AgIn in No. 187, under biaxial strain of +4.5% in the (0001) plane by PBEsol (remark: without LO-TO splitting) → highest phonon wavenumber at q = 0 (without LO–TO splitting) 152 1/cm
SnZr₂WSe₈ in No. 156 by GFN1-xTB (tight binding) (remark: doubtful: it relaxed to a cell whose proportions differ from the given one's by over 8%; without LO-TO splitting) → highest phonon wavenumber at q = 0 (without LO–TO splitting) 250 1/cm
MnCo in No. 187 by MEAM (force field) (remark: without LO-TO splitting) → highest phonon wavenumber at q = 0 (without LO–TO splitting) 257 1/cm
AlInN2 in P-4m2 by PBEsol (remark: without LO-TO splitting) → highest phonon wavenumber at q = 0 (without LO–TO splitting) 628 1/cm
Ba₂ZrSnO₆ in No. 123 by revPBE (remark: without LO-TO splitting) → highest phonon wavenumber at q = 0 (without LO–TO splitting) 668 1/cm
HfSe in No. 187, lattice parameters set to HfS values by PBEsol (remark: without LO-TO splitting) → highest phonon wavenumber at q = 0 (without LO–TO splitting) 286 1/cm
3R-MoS₂, under biaxial strain of +0.75% in the (0001) plane by MACE-MPA-0+D3(BJ) (machine-learned potential) (remark: without LO-TO splitting) → highest phonon wavenumber at q = 0 (without LO–TO splitting) 481 1/cm [measured: unstrained MoS2 (P63/mmc): highest zone-centre phonon 470 cm⁻¹ (300 K, infrared reflectivity)]
Si by PBEsol (remark: without LO-TO splitting) → highest phonon wavenumber at q = 0 (without LO–TO splitting) 509 1/cm [measured: highest zone-centre phonon 521 cm⁻¹ (at room temperature, by Raman spectroscopy)]
SnIn2S2Te2 in I-4m2 by PET-MAD-S 1.6 (machine-learned potential) (remark: without LO-TO splitting) → highest phonon wavenumber at q = 0 (without LO–TO splitting) 270 1/cm
SiGe in I-4m2 by PBEsol (remark: without LO-TO splitting) → highest phonon wavenumber at q = 0 (without LO–TO splitting) 259 1/cm [measured: Si0.5Ge0.5 (diamond-type random alloy, Fd-3m): highest zone-centre phonon 490 cm⁻¹ (film, 300 K, Raman scattering)]
TaMo7N8 in P3m1 by PET-OMat-S (machine-learned potential) (remark: without LO-TO splitting) → highest phonon wavenumber at q = 0 (without LO–TO splitting) 601 1/cm
TiN, pressurized to 9 GPa by PBE (remark: without LO-TO splitting) → highest phonon wavenumber at q = 0 (without LO–TO splitting) 540 1/cm
ZrS in No. 194 by MACE-MPA-0 (machine-learned potential) (remark: without LO-TO splitting) → highest phonon wavenumber at q = 0 (without LO–TO splitting) 332 1/cm
chalcopyrite CuGaSe₂, under biaxial strain of +1.5% in the (001) plane by MACE-MPA-0+D3(BJ) (machine-learned potential) (remark: without LO-TO splitting) → highest phonon wavenumber at q = 0 (without LO–TO splitting) 235 1/cm [measured: unstrained CuGaSe2 (I-42d): highest zone-centre phonon 257 cm⁻¹ (polarised infrared reflectivity)]
Na₂AgI₃ in No. 164, under biaxial strain of +0.8% in the (0001) plane by PBEsol (remark: without LO-TO splitting) → highest phonon wavenumber at q = 0 (without LO–TO splitting) 179 1/cm
Ag₃Bi in No. 221 by LAK (remark: doubtful: differences from other cells or methods may come from unequal k-meshes, smearings or other settings; without LO-TO splitting) → highest phonon wavenumber at q = 0 (without LO–TO splitting) 106 1/cm
Mg₂Cd₃Zn₃O₈ in No. 156 by SevenNet-0 (machine-learned potential) (remark: without LO-TO splitting) → highest phonon wavenumber at q = 0 (without LO–TO splitting) 558 1/cm
Zr2Ta3C5 in R-3m by MACE-MPA-0 (machine-learned potential) (remark: without LO-TO splitting) → highest phonon wavenumber at q = 0 (without LO–TO splitting) 656 1/cm
AlSb in No. 166 by r2SCAN (remark: without LO-TO splitting) → highest phonon wavenumber at q = 0 (without LO–TO splitting) 170 1/cm [measured: AlSb (F-43m): highest zone-centre phonon 319 cm⁻¹ (infrared reststrahlen reflectivity)]
anhydrite (CaSO4) in Cmcm by MACE-MPA-0 (machine-learned potential) (remark: without LO-TO splitting) → highest phonon wavenumber at q = 0 (without LO–TO splitting) 1074 1/cm [measured: highest zone-centre phonon 1160 cm⁻¹ (Raman)]
BaCdBiF in P4/nmm, +2% uniaxial strain along [001] by r2SCAN (remark: without LO-TO splitting) → highest phonon wavenumber at q = 0 (without LO–TO splitting) 213 1/cm
1T-HfSe2 in P-3m1, +1.6% biaxial strain in the (0001) plane, other dimensions held by optB88-vdW (remark: without LO-TO splitting) → highest phonon wavenumber at q = 0 (without LO–TO splitting) 211 1/cm
PbGeSi₂O₈ in No. 12 by PBEsol (remark: without LO-TO splitting) → highest phonon wavenumber at q = 0 (without LO–TO splitting) 811 1/cm
Th2Sn in I4/mcm by PBEsol (remark: without LO-TO splitting) → highest phonon wavenumber at q = 0 (without LO–TO splitting) 169 1/cm